DFT results

When Cs2WBr6 (Fm-3m) is calculated with PET-OMat-S (machine-learned potential), the volume is 37.9 Å³ per atom. When Cs2WBr6 (Fm-3m) is measured, the volume is 34.34 Å³/atom (diffraction).
When Ba4BiAsO8 (Cmmm) (+0.75% uniaxial strain along [100]) is calculated with r2SCAN, the volume is 16.8 Å³ per atom.
We ran r²SCAN+D3(BJ) on Mg4ZnO5 (I4/m) and found that its volume is 9.2 Å³ per atom.
We ran optB88-vdW on MgYAu2 (P4/mmm) and found that its volume is 20.6 Å³ per atom.
We ran PBEsol on CaAlPO (P63mc) and found that its volume is 17.3 Å³ per atom.
When ZrCoNiSi2 (I-4m2) is calculated with PET-OMat-S (machine-learned potential), the volume is 13.6 Å³ per atom.
We ran PBEsol on VO (P4/nmm) and found that its volume is 8.7 Å³ per atom. As measured, VO (Fm-3m) has a volume of 8.74 Å³/atom (diffraction).
We ran MACE-MPA-0 (machine-learned potential) on LiLa2AuO2Te2 (P-4m2) (-0.75% (001) biaxial strain) and found that its volume is 21.7 Å³ per atom.
We ran LDA on SnSe (P3m1) (remark: doubtful: it relaxed to a cell whose proportions differ from the given one's by over 8%) and found that its volume is 27.2 Å³ per atom. Experimentally, SnSe (Fm-3m) has a volume of 27.27 Å³/atom (diffraction).
When full-Heusler TaFe2Al (Fm-3m) (at 8 GPa) is calculated with LDA, the volume is 11.8 Å³ per atom.
We ran vdW-DF-cx on Hf4AgCu (P4/mmm) and found that its volume is 19.0 Å³ per atom.
We ran PBEsol on inverse perovskite Ti3InN (+1% (001) biaxial strain) and found that its volume is 14.4 Å³ per atom.